First-principles data

compound, symmetry, system, experiment, method, remark, result
BTaC2, P3m1, lattice parameters set to BVC2 values, -, r2SCAN meta-GGA, -, ⟨d_NN⟩ 1.779 angstrom; mean distance d_avg of the 4 nearest atoms from the Ta site 1.990 angstrom
Sn2Pb3SSe4, Cm, -, -, r2SCAN meta-GGA, -, mean atomic volume 28 Å^3/atom
Bi2S2Te, I41md, -, -, MACE-MPA-0+D3(BJ) (machine-learned potential), without LO-TO splitting, maximum zone-center phonon frequency (no LO-TO splitting) 307 cm⁻¹
layered hexagonal AlN, P63/mmc, initial space group P63/mmc, "AlN (P63mc): shear modulus = 130 GPa (polycrystal, ultrasonic), Young's modulus = 340 GPa (ceramic, 98% AlN), Poisson's ratio = 0.24 (ceramic, substrate material), longitudinal speed of sound = 10.45 km/s (ceramic, sintered, 4-6 um grains, 1-2% voids), transverse speed of sound = 6.4 km/s (from the single-crystal elastic constants)", PET-OMAD-S+D3(BJ) (machine-learned potential), -, isotropic shear modulus μ (Hill approximation) 122.1 GPa; polycrystalline Young's modulus (Hill) 308.8 GPa; relative energy vs. the sphalerite-type polymorph 44.59 meV per atom; Voigt-Reuss-Hill Poisson ratio ν_VRH 0.265; v_L (polycrystal) 10.37 km/s; polycrystalline transverse sound velocity 5.869 km/s